monoclinic ordered In2Hf0.5Ti0.5Se3 (No. 6); PBEsol; calculated bandgap 0.00 eV
SrMgZn2Si2 (P-3m1), (11-20) surface, 6.3 Å film; HSE06; calculated bandgap 0.00 eV
rhombohedral Cu2SnSr (No. 166), (11-20) slab, t_film = 6.7 Å; PBEsol; calculated bandgap 0.00 eV
tetragonal O5TaV (No. 85), (100) slab, t_film = 3.4 Å; HSE06 (remark: doubtful: the cell's symmetry or starting geometry may have kept it from a lower structure); calculated bandgap 1.79 eV
trigonal ordered ZrNi2In0.5Ga0.5 (No. 164), (10-10) slab, t_film = 10.8 Å; HSE06; calculated bandgap 0.00 eV
tetragonal Cu2O2S2Sr2Zn (No. 139); HSE06; calculated bandgap 2.27 eV; vs observed: band gap = 2.7 eV
SrCo2Sb2 (I4/mmm); OFR2; calculated bandgap 0.00 eV
Th2Pd2In (P4/mbm); HSE06; calculated bandgap 0.00 eV
La2PdNiCu (P21/m), (110) surface, 14.1 Å film; HSE06; calculated bandgap 0.00 eV
triclinic Ag3AuHg2O8 (No. 2); HSE06; calculated bandgap 1.85 eV
triclinic Cl4Sr (No. 2), (100) slab, t_film = 10.2 Å; TASK; calculated bandgap 3.04 eV
Sc3Ir2Co (Cmmm), (010) surface, 20.1 Å film; PBEsol+DMFT; calculated bandgap 0.00 eV
hexagonal Ir2La3PtSn3 (No. 189); HSE12s; calculated bandgap 0.00 eV
rhombohedral AgAu8Zn6 (No. 148), (10-11) slab, t_film = 11.9 Å; HSE06; calculated bandgap 0.00 eV
tetragonal ordered Cs1.5K0.5In3 (No. 119); LDA+SOC; calculated bandgap 0.00 eV
ScNi2Ga (Fm-3m), (110) surface, 4.2 Å film; HSE12s; calculated bandgap 0.00 eV
tetragonal Ag2CdGeS4 (No. 121), (100) slab, t_film = 13.9 Å; HSE06; calculated bandgap 1.66 eV; vs observed: bulk Ag2CdGeS4 (orthorhombic): band gap = 2.32 eV
trigonal PbSe2Sn2Te (No. 156), (11-20) slab, t_film = 4.3 Å; MS-B86bl; calculated bandgap 1.30 eV
orthorhombic As2SSc3 (No. 71), (010) slab, t_film = 5.3 Å; HSE03; calculated bandgap 0.00 eV
CsSnSbBr6 (P312), (11-20) surface, 11.2 Å film; N12-SX; calculated bandgap 3.10 eV
Ta3In, (110) film, about 7 Å thick, with Pb for the outermost In; PBEsol; calculated bandgap 0.00 eV
tetragonal Cl6K2LiSc (No. 87), (100) slab, t_film = 13.8 Å; r²SCAN; calculated bandgap 3.60 eV
orthorhombic InTi5 (No. 65); HSE12s; calculated bandgap 0.00 eV
monoclinic ordered GaSb0.25As0.75 (No. 8); HISS; calculated bandgap 0.81 eV; vs observed: GaSb0.25As0.75 (alloy, F-43m): band gap = 1.08 eV (film, 300 K, photoemission)